crystal & symmetry & system & method & calculated band-gap energy [eV] & experiment \\
\hline
monoclinic Bi$_2$Hg$_3$S$_2$Cl$_8$ & C2/m, No. 12 & at the r2SCAN+rVV10 geometry & G0W0 from r2SCAN & 4.63 & band gap 3.26 eV (optical measurement) \\
BaHgSe2 & Pmc21 & on the r2SCAN+rVV10 structure & G0W0 from r2SCAN & 1.87 & band gap 1.56 eV (optical diffuse reflectance spectroscopy) \\
orthorhombic PdSe2 & Pbca & - & PBE0 & 2.22 & band gap 0.5 eV (layered pentagonal, optical transmission and reflection) \\
cotunnite-type SnCl2 & Pnma & on the r2SCAN+rVV10 structure & r2SCAN with spin-orbit coupling & 3.35 & band gap 3.9 eV (300 K, diffuse reflectance) \\
orthorhombic dicalcium germanide & - & - & PBE+D3 & 0.18 & - \\
delta-yttrium sulfide & - & at the r²SCAN equilibrium geometry & PBE0 & 3.08 & band gap 2.58 eV (monoclinic) \\
cubic Fe$_2$MnGa & Fm$\bar{3}$m, No. 225 & - & B3LYP & 0.00 & - \\
Ba2YInSe5 & Cmc21 & - & r2SCAN & 1.64 & band gap 2.31 eV (powder, diffuse reflectance) \\